{"compound": "rutile MoO2", "method": "GGA-PBEsol", "remark": "doubtful: the cells may be in different spin or electronic states, so their differences needn't come from the stated change", "a [Å]": 4.617, "lattice parameter c [Å]": 3.157, "observed": "a = 4.847, c = 2.814 Å (diffraction)"}